Computed values

When Ti3Cr2N5 (100) in C2/m (4.3 Å thick film) is calculated with DFT-PBEsol, the net magnetic moment is 0.15 μB per atom.
When the neutral oxygen vacancy (site 3 of 3) in Al2O3 (alumina) in R3m (aluminum-rich, 35 atoms/cell) is calculated with DFT-r2SCAN, the formation energy is 1.97 eV.
We ran PET-MAD-S 1.6 (machine-learned potential) on SrCuO2 (001) in Cmcm (3.9 Å thick film) and found that its surface energy is 1.07 J/m².
When rocksalt yttrium antimonide in Fm-3m is calculated with SevenNet-0 (machine-learned potential), the volume is 30.1 Å³ per atom. In the lab, it shows a volume of 29.28 Å³/atom (diffraction).